Simulation summary

crystal  symmetry  system  functional  remark  result  observed
Sr₂PtNiO₆  R-3  (11-20) slab, 11.1 Å slab  HSE06  -  IP 6.36 eV  -
Fr₂Tl₃I₅  C2/m  -  HSE06  -  calculated largest energy gap near the Fermi level 3.560 eV; calculated electronic gap between occupied and empty levels 3.560 eV  -
Zr₃Pd₄Sb₄  I-42m  neutral Zr-on-Sb antisite defect (site 1 of 2), 33-atom supercell  HSE06  -  calculated largest energy gap near the Fermi level 0.441 eV; calculated electronic gap between occupied and empty levels 0.000 eV  -
FeCo₂PtNi₄  P4/mmm  Pt-site Ag, 1 of 4 replaced  PBEsol  -  DOS within ~0.4 eV of E_F 1.143 states/eV per atom; degree of spin polarisation around E_F -59.41 %; total magnetic moment per cell 35.95 μB; largest local spin magnetic moment μ_spin 2.773 μB  -
PdS  P4₂/mmc  (101) slab, 6.0 Å slab  PET-MAD-S 1.6 (machine-learned potential)  -  surface energy 0.79 J/m²  -
TaW₂  C2/m  (001) slab, 18.2 Å slab  vdW-DF-cx  -  DOS within ~0.2 eV of E_F 0.598 states/eV per atom  -
Rh₂CuAl  P4/mmm  neutral Cu-on-Al antisite defect, 32-site supercell, all Δμ = 0 relative to the elemental phases  PBEsol  -  ΔE_f 2.67 eV  -
LaAuSTe  R-3m  sheet, 1 layer  optB86b-vdW  -  DOS within ~0.2 eV of E_F 0.036 states/eV per atom  -
CsHgTlCl₆  P312  (11-20) slab, 13.7 Å slab  PBEsol  -  surface energy 0.09 J/m²  -
ScPtGe  Pnma  (001) slab, 14.8 Å slab  LDA  -  calculated VBM–CBM gap 0.00 eV  -
CuIn₅S₄Se₄  P-42m  neutral Se vacancy, 28-atom supercell  r2SCAN  -  avg. 1NN radial relaxation around the defect (+ outward, − inward) 0.141 Å; largest host-atom relaxation distance 1.632 Å  -
AgSe2NbO7  Cmcm  S substituting for Se, 1 in 8  DD-RSH-CAM  -  calculated largest energy gap near the Fermi level 4.106 eV; calculated electronic gap between occupied and empty levels 4.106 eV  undoped AgSe2NbO7 (Cmcm): band gap 3.12 eV (powder, 295 K, diffuse reflectance)
ordered GaP₀.₈Sb₀.₂  R3m  P-site As (site 2 of 4), 1 of 16 replaced  HSE06  -  calculated largest energy gap near the Fermi level 0.657 eV; calculated electronic gap between occupied and empty levels 0.657 eV  -
Ni₂AuCu  P4mm  (110) slab, 3.8 Å slab  MACE-MPA-0 (machine-learned potential)  -  surface energy 1.46 J/m²  -
Mn2IrAl  F-43m  -  r2SCAN+rVV10  -  net spin moment 2.00 μB/atom  -
SrZn3Sb3  R-3  -  r2SCAN  doubtful  DOS within ~0.4 eV of E_F 0.371 states/eV per atom  -